DFT results

ordered Mg₀.₅Zn₀.₅O (P3m1, trigonal), neutral magnesium on the zinc site (site 1 of 2), 32-atom cell by HSE06@PBE => theoretical largest energy gap near the Fermi level 3.627 eV, theoretical ε(lowest unoccupied) − ε(highest occupied) 3.627 eV [experiment: Mg0.5Zn0.5O (alloy, P63mc): band gap = 4.5 eV (film)]
Zr2PtCu (P4/mmm), (110) surface, 7.0 Å film by GGA-PBEsol => mean nearest-neighbour (NN) spacing 2.765 Å, separation of the film's two opposite outermost atomic planes 4.631 Å, minimum atomic pair distance r_min 2.704 Å
Cu₂O (Cmme, orthorhombic), nitrogen replacing oxygen, under +2.4% of biaxial strain in the (110) plane, 25% N by GGA-PBE => theoretical largest energy gap near the Fermi level 0.596 eV, theoretical ε(lowest unoccupied) − ε(highest occupied) 0.000 eV [experiment: undoped Cu2O (cuprite, Pn-3m): band gap = 2.17 eV]
Co4NiSi10 (R-3m) by PW91 (remark: doubtful: it includes the strain energy of another functional's geometry) => ΔE_f -0.42 eV per atom
SiGe₃N₄O₂ (P1, triclinic) by GGA-PBEsol => average electronic part of the relative permittivity 3.897, static refractive index n(0) averaged over directions 1.974
GaAs, (110) face, 22.0 Å film by MS2 (remark: doubtful: it includes the strain energy of another functional's geometry) => surface energy per unit area 0.71 J m-2 [experiment: surface energy = 0.73 J/m² (single crystal, (110) face, indentation bend fracture)]
WMo₃S₂Te₆ (P6̄m2, hexagonal), iodine replacing sulfur, 1 in 6 by rev-vdW-DF2 => cell length a 3.457 Å, unit cell dimension c 27.50 Å, avg. dopant–NN distance (3 neighbors) 2.822 Å, volumetric strain based on volume per atom 1.811 %
β-Si₃N₄ by GGA-PBE (remark: doubtful: it includes the strain energy of another functional's geometry) => ΔE_f -1.09 eV per atom [experiment: formation enthalpy = -828 kJ/mol (powder, 298.15 K, fluorine combustion calorimetry)]
Ta2Mo2SSe7 (P3m1), neutral Mo vacancy (site 1 of 2), 36-atom cell by rVV10 => near-Fermi-level density of states (DOS, window half-width ≈ 0.4 eV) 0.622 states/eV per atom
VNbO₄ (F222, orthorhombic) by GGA-PBE => net spin moment 0.31 μB/atom
Na₉Sb₂P (C2/m, monoclinic), germanium replacing antimony, 1 in 4 by GGA-PBEsol => cell length a 8.944 Å, unit-cell edge length b 15.49 Å, unit cell dimension c 5.105 Å, avg. dopant–NN distance (14 neighbors) 3.367 Å, volumetric strain based on volume per atom -0.986 %
ordered Sb₂Se₁.₅S₁.₅ (P2/m, monoclinic), sheet, 2 layers by PBE+D3(BJ) => valence band maximum below the vacuum level 5.35 eV
WMoSe₂Te₂ (P6̄m2, hexagonal), neutral molybdenum monovacancy, under -0.75% of biaxial strain in the (0001) plane (on the ordered crystal's own axes), 24-atom cell by r²SCAN+rVV10 => theoretical ε(lowest unoccupied) − ε(highest occupied) 0.000 eV
Bi₂SSeTe (R3m, rhombohedral) by PW91 (remark: doubtful: the gap is so narrow that the bands may be inverted) => directionally averaged hole effective mass (harmonic mean) 0.184 m₀
Cr₅Te₃S₅ (Cm, monoclinic) by GGA-PBEsol => near-Fermi-level density of states (DOS, window half-width ≈ 0.4 eV) 0.414 states/eV per atom, electron spin polarization in an energy window around E_F 48.64 %, maximum atom-resolved spin moment 2.860 μ_B
MoSi₃C₄ (P3m1, trigonal), (112̄0) face, 7.7 Å film by GGA-PBEsol => electron work function 4.87 eV
KLi₂PS₄ (I4̄2m, tetragonal), (100) face, 6.5 Å film by GGA-PBEsol => CBM depth below vacuum 2.76 eV
Li₄Fe₄PAs₃ (Amm2, orthorhombic) by GGA-PBEsol => cell length a 3.713 Å, unit-cell edge length b 7.429 Å, unit cell dimension c 12.01 Å
NiAl (C2/m, monoclinic), (100) face, 5.3 Å film by SevenNet-0 (machine-learned potential) => surface energy per unit area 1.94 J m-2
Ta4SeS (P4mm), (110) surface, 4.7 Å film by GGA-PBEsol => mean nearest-neighbour (NN) spacing 2.566 Å, separation of the film's two opposite outermost atomic planes 3.301 Å, minimum atomic pair distance r_min 2.464 Å
Ru₈Ge₂BP (I4mm, tetragonal) by GGA-PBEsol (remark: doubtful: the cell and its end members may not have kept one structure) => mixing energy relative to Ru₄GeP and Ru₄GeB in the P4mm structure 6.677 meV atom⁻¹
ordered Ge₁.₅Si₁.₅N₄ (C2, monoclinic), neutral nitrogen monovacancy (site 4 of 4), 28-atom cell, from the pure elements by GGA-PBEsol (remark: doubtful) => E_f 4.14 eV
Mo₄S₃Se₄Te (Pm, monoclinic) by HSE06@PBE => theoretical largest energy gap near the Fermi level 1.163 eV, theoretical ε(lowest unoccupied) − ε(highest occupied) 1.163 eV
δ-GaSe by PET-OMat-S+D3(BJ) (machine-learned potential) => V/N 24.5 Å3/atom [experiment: volume = 24.41 Å³/atom (diffraction)]
ordered In₀.₅Ga₀.₅Sb, (11-20) film, about 9 Å thick by revTPSS => valence band maximum below the vacuum level 4.77 eV
Ga₄PAs₂Sb (Cm, monoclinic), (010) face, 10.3 Å film by r²SCAN+D3(BJ) => valence band maximum below the vacuum level 5.11 eV
Cr₂Si₂TeS₅, sheet by rSCAN (remark: not the ground state; doubtful: the k-points may have missed a band edge, or a crossing of bands) => CBM depth below vacuum 4.40 eV
ZrTi₅N₆ (C2/m, monoclinic) by PET-OMat-S (machine-learned potential) => ΔE_f -1.76 eV per atom
MgSnCS (R3m, rhombohedral) by MACE-MPA-0 (machine-learned potential) => V/N 20.8 Å3/atom
VReSi₄, (100) film, about 8 Å thick ({001} on the underlying tetragonal axes), with Sn for the outermost Si by GGA-PBEsol => electron work function 4.77 eV
WS2, sheet by HSE06@PBE => theoretical energy gap 2.49 eV
delafossite CuInO2 (R-3m), (11-20) surface, 10.1 Å film by HSE06+D3(BJ) => valence band maximum below the vacuum level 5.26 eV